Simulation summary

compound; symmetry; experiment; theory; result
Re2P; No. 62; -; BEEF-vdW; "modulus of elasticity in shear (isotropic) 186 GPa; effective isotropic Young modulus Y 461 GPa; isotropic Poisson's ratio 0.240; elastic stiffness coefficient c11 629 GPa; elastic stiffness coefficient c12 195 GPa; elastic stiffness coefficient c13 185 GPa"
NaCl-type terbium(III) nitride; -; -; r2SCAN; "modulus of elasticity in shear (isotropic) 129 GPa; effective isotropic Young modulus Y 310 GPa; isotropic Poisson's ratio 0.199; elastic stiffness coefficient c11 351 GPa; elastic stiffness coefficient c12 81.3 GPa; elastic stiffness coefficient c13 81.3 GPa"
B1 burnt lime; -; shear modulus 81.2 GPa (cubic), Young's modulus 200 GPa (ceramic), Poisson's ratio 0.21 (lime), C11 220.5 GPa (lime, single crystal, 298 K), C12 60 GPa; SCAN; "modulus of elasticity in shear (isotropic) 83.0 GPa; effective isotropic Young modulus Y 202 GPa; isotropic Poisson's ratio 0.217; elastic stiffness coefficient c11 237 GPa; elastic stiffness coefficient c12 60.4 GPa; elastic stiffness coefficient c13 60.4 GPa"
Co3Al2Si3O12; Ia-3d; -; HSEsol; "modulus of elasticity in shear (isotropic) 95.3 GPa; effective isotropic Young modulus Y 246 GPa; isotropic Poisson's ratio 0.289; elastic stiffness coefficient c11 326 GPa; elastic stiffness coefficient c12 128 GPa; elastic stiffness coefficient c13 128 GPa"
cubic Cs2KMnF6; -; -; r2SCANh; "modulus of elasticity in shear (isotropic) 18.9 GPa; effective isotropic Young modulus Y 48.8 GPa; isotropic Poisson's ratio 0.292"
zirconium tin carbide MAX phase; -; Young's modulus 178 GPa (211 MAX phase); r2SCAN0; "modulus of elasticity in shear (isotropic) 89.1 GPa; effective isotropic Young modulus Y 221 GPa; isotropic Poisson's ratio 0.239; elastic stiffness coefficient c11 241 GPa; elastic stiffness coefficient c12 74.5 GPa; elastic stiffness coefficient c13 97.3 GPa"
B1 strontium monotelluride; -; -; BLYP; "modulus of elasticity in shear (isotropic) 19.3 GPa; effective isotropic Young modulus Y 47.5 GPa; isotropic Poisson's ratio 0.231; elastic stiffness coefficient c11 64.6 GPa; elastic stiffness coefficient c12 11.8 GPa; elastic stiffness coefficient c13 11.8 GPa"
α-caesium chloride; No. 221; shear modulus 10 GPa, Young's modulus 25 GPa (cubic, 293 K, polycrystal average from single-crystal data), Poisson's ratio 0.266 (298 K, adiabatic, Hill average of single-crystal elastic constants, ultrasonic), C11 36.83 GPa (CsCl type, single crystal, 286 K, adiabatic), C12 9.2 GPa (single crystal, 293 K, ultrasonic); r2SCAN+D3; "modulus of elasticity in shear (isotropic) 11.9 GPa; effective isotropic Young modulus Y 29.8 GPa; isotropic Poisson's ratio 0.249; elastic stiffness coefficient c11 38.8 GPa; elastic stiffness coefficient c12 10.2 GPa; elastic stiffness coefficient c13 10.2 GPa"
grossular (Ca3Al2Si3O12); -; shear modulus 106 GPa (cubic garnet, ceramic, 300 K, Brillouin spectroscopy), Poisson's ratio 0.24 (grossular), C11 318.9 GPa (grossular garnet, single crystal, 300 K), C12 91.2 GPa (grossular, garnet, single crystal, 298 K, 99 mol% grossular); r2SCAN0; "modulus of elasticity in shear (isotropic) 115 GPa; effective isotropic Young modulus Y 283 GPa; isotropic Poisson's ratio 0.237; elastic stiffness coefficient c11 343 GPa; elastic stiffness coefficient c12 98.0 GPa; elastic stiffness coefficient c13 98.0 GPa"
rock-salt sodium iodide; -; shear modulus 8.5 GPa (polycrystal, 298 K), Young's modulus 22 GPa, Poisson's ratio 0.272 (isotropic average of measured elastic constants), C11 30.2 GPa (rocksalt), C12 9.12 GPa (300 K); optB86b-vdW; "modulus of elasticity in shear (isotropic) 10.0 GPa; effective isotropic Young modulus Y 25.2 GPa; isotropic Poisson's ratio 0.257; elastic stiffness coefficient c11 37.6 GPa; elastic stiffness coefficient c12 7.1 GPa; elastic stiffness coefficient c13 7.1 GPa"
Yb2Ti2O7 (ytterbium dititanate); No. 227; -; PBE; "modulus of elasticity in shear (isotropic) 92.5 GPa; effective isotropic Young modulus Y 235 GPa; isotropic Poisson's ratio 0.273; elastic stiffness coefficient c11 310 GPa; elastic stiffness coefficient c12 104 GPa; elastic stiffness coefficient c13 104 GPa"
YAlO3 (yttrium monoaluminate); No. 62; -; HSEsol; "modulus of elasticity in shear (isotropic) 130 GPa; effective isotropic Young modulus Y 326 GPa; isotropic Poisson's ratio 0.253; elastic stiffness coefficient c11 331 GPa; elastic stiffness coefficient c12 144 GPa; elastic stiffness coefficient c13 142 GPa"